Calculated properties

With BEEF-vdW, we obtain for a neutral Se vacancy in HfH2Se2 in P-1 (35-atom cell) (remark: doubtful) a computed maximum gap around the Fermi energy of 1.415 eV.

Calculations on monoclinic Mg4Zr4Pd7Pt in Cm, no. 8 with HSE06 yield a density of states N(E) averaged over approximately E_F ± 0.4 eV of 0.505 states/eV per atom and a mixing enthalpy with respect to P63/mmc MgZrPd2 and P63/mmc MgZrPt2 of -7.769 meV atom⁻¹.

Calculations on cubic TaMn2Si in Fm-3m, no. 225 with SOGGA yield a density of states N(E) averaged over approximately E_F ± 0.4 eV of 0.845 states/eV per atom, a spin polarization near the Fermi level of -43.61 % and a maximum local spin moment of 0.540 μB.

Calculations on the neutral Ge vacancy in trigonal CoAl6Ge2 in P31m, no. 157 (27-atom cell) with PBEsol yield a density of states N(E) averaged over approximately E_F ± 0.4 eV of 0.328 states/eV per atom.

Calculations on rhombohedral Ni2Se3 in R-3c, no. 167 with LDA (remark: doubtful: it includes the strain energy of another functional's geometry) yield an E_form of -0.3 eV per atom.

With r2SCAN, we obtain for a (10-10)-oriented hexagonal HfAuAl surface in P-62m, no. 189 (5.8 Å film) an electron work function of 3.9 eV.

With PBEsol, we obtain for a neutral Ga-on-Ge antisite defect in tetragonal LaRh2GaGe in I4mm, no. 107 (25-atom cell) a density of states N(E) averaged over approximately E_F ± 0.4 eV of 0.498 states/eV per atom.

Calculations on substitutional In (12-fold site) in beta-W (1 in 32) with HSE06 yield a density of states N(E) averaged over approximately E_F ± 0.4 eV of 0.380 states/eV per atom.

With HSE06, we obtain for the (10-11) surface of TiAu3Zn3 in R-3 (11.0 Å film) a density of states N(E) averaged over approximately E_F ± 0.2 eV of 0.290 states/eV per atom, a spin polarization near the Fermi level of -5.94 % and a maximum local spin moment of 0.770 μB.

Calculations on a (001)-oriented monoclinic Co2Pd3Ni4 surface in C2/m, no. 12 (11.0 Å film) with HSE12 yield a magnetic moment of 1.0 μB/atom.

Calculations on a substitutional Ca impurity at the Sr site (6-fold site) in tetragonal Sr3SiO5 in P4/ncc, no. 130 (1 in 12) with HSE06 yield a computed maximum gap around the Fermi energy of 5.536 eV and a computed highest occupied to lowest unoccupied eigenvalue gap of 5.536 eV.

Calculations on monoclinic ScAlTa2O8 in P2/m, no. 10 with r2SCAN yield a computed maximum gap around the Fermi energy of 2.797 eV and a computed highest occupied to lowest unoccupied eigenvalue gap of 2.797 eV.

Experiment gives GaTe (P63/mmc) a smallest direct gap of 1.45 eV (film, optical transmission). With HSE06+D3(BJ), we obtain for Si substituting for Te in hexagonal GaTe in P63/mmc (6.25% Si) a computed maximum gap around the Fermi energy of 0.793 eV and a computed highest occupied to lowest unoccupied eigenvalue gap of 0.793 eV.

Calculations on a (10-10)-oriented hexagonal Sc3RhPd2Ga3 surface in P-62m, no. 189 (6.3 Å film) with BEEF-vdW yield an electron work function of 3.8 eV.

Calculations on monoclinic Pt2In3 in C2/m, no. 12 with HISS yield a computed band gap of 0.0 eV.

With r2SCAN, we obtain for orthorhombic Co2IrCu3Al3 in Fmm2, no. 42 a mass per unit volume of 8.846 g cm⁻³, an average nearest-neighbor distance ⟨d_NN⟩ of 2.440 angstrom, a unit-cell parameter a of 4.090 angstrom, a unit-cell edge length b of 12.28 angstrom, a unit-cell edge length c of 8.699 angstrom and a mean Co–neighbor distance (8 nearest neighbors) of 2.483 angstrom.

Calculations on the neutral vanadium vacancy (next to 6 S) in trigonal W2V2S7Se in P3m1, no. 156 (36-atom cell) with HISS (remark: doubtful) yield a cell spin magnetic moment of 3.449 μB.

Calculations on tetragonal MgHf2Pd9 in P4/mmm, no. 123 with TM yield a density of states N(E) averaged over approximately E_F ± 0.4 eV of 0.545 states/eV per atom.

With LDA, we obtain for the neutral Zn vacancy (next to 12 Ni and 4 Zn) in trigonal ZrNi8Zn3 in P3m1, no. 156 (36-atom cell) a density of states N(E) averaged over approximately E_F ± 0.4 eV of 1.081 states/eV per atom.

Calculations on monoclinic Ag2HgGeS3Se in Cm, no. 8 with r2SCAN (remark: doubtful) yield a hole effective mass (harmonic mean over directions) of 0.279 m₀.

Calculations on tetragonal HfTa3 in P4/mmm, no. 123 with HSE06 yield an atomic volume of 19 Å^3/atom.

With HSE06, we obtain for Al2GeO5 in Cmcm a computed band gap of 6.0 eV.

With r2SCAN, we obtain for tetragonal LaZr8 in I4/mmm, no. 139 a density of states N(E) averaged over approximately E_F ± 0.4 eV of 1.341 states/eV per atom.

With BEEF-vdW, we obtain for rhombohedral Fe7Pt6 in R-3m, no. 166 a density of states N(E) averaged over approximately E_F ± 0.4 eV of 0.822 states/eV per atom, a spin polarization near the Fermi level of -17.33 % and a maximum local spin moment of 2.690 μB.